First-principles data

Nb2Mo3Se10 (niobium molybdenum selenide) (Cm), 3 GPa; GFN1-xTB (tight binding) (remark: doubtful: the average over energy may be far from the value at the Fermi level itself, and can even change the other way); density of states N(E) averaged over approximately EF ± 0.4 eV 0.623 states/eV per atom
Co2PtAl4 intermetallic (R-3m), R-3m-ordered, unlike-pair fraction 50%; PBEsol; density of states N(E) averaged over approximately EF ± 0.4 eV 0.470 states/eV per atom; relative energy vs. the R-3m ordering with 100% heteroatomic pairs -42.45 meV/atom
WC-type niobium(III) nitride, +1.5% [0001]/[11-20] shear strain; CHGNet 0.3.0 (machine-learned potential); strain energy Es 0.483 meV/atom; tangential stress 0.934 GPa
V4Os3Co intermetallic (P4/mmm); SevenNet-0 (machine-learned potential); ΔEf -0.3 eV per atom
GdHO2 (P21/m); HSEsol; theoretical band-gap energy 5.2 eV
FePt2Ni intermetallic (P4/mmm), under biaxial strain of +1.5% in the (001) plane, other dimensions fixed; LDA (VWN); density of states N(E) averaged over approximately EF ± 0.2 eV 0.981 states/eV per atom; average band velocity magnitude at EF 2.929 10⁵ m/s; spin polarization P close to the Fermi level -57.10 %; highest spin magnetic moment among all atomic sites 3.145 Bohr magnetons
Cu2ZnSiSSe3 (Cc); PET-OMAD-S (machine-learned potential); S-wave velocity of the polycrystalline material 2.440 km/s; Debye temperature derived from elastic moduli 300.3 K
Pt2Si (I4/mmm), +3.6% biaxial strain in the (100) plane, other dimensions held; SCAN+rVV10; density of states N(E) averaged over approximately EF ± 0.2 eV 0.247 states/eV per atom; average band velocity magnitude at EF 10.74 10⁵ m/s; strain energy Es 56.96 meV/atom; average in-plane stress (σxx + σyy)/2 (tensile > 0) 15.58 GPa
magnesium monosulfide (MgS) (F-43m); vdW-DF-cx (remark: doubtful: it includes the strain energy of another functional's geometry); total energy with respect to the P3m1 structure 2.11 meV/atom
alpha-zinc pyrovanadate; r2SCAN; average volume per atom 13 Å³/atom [expt.: Zn2V2O7 (C2/m): volume = 12.71 Å³/atom (diffraction)]
PbGe2Si5 (Pmm2), 8 GPa; r2SCAN; a 3.885 Å; lattice parameter b 3.883 Å; c-axis lattice parameter 11.09 Å; crystallographic density Dx 4.894 g cm⁻³; average nearest-neighbor distance 2.358 Å; min. Ge–1NN distance 2.342 Å
Zr5Te4 (I4/m), -4.5% biaxial strain in the (001) plane, other dimensions held; revTPSS; density of states N(E) averaged over approximately EF ± 0.2 eV 0.558 states/eV per atom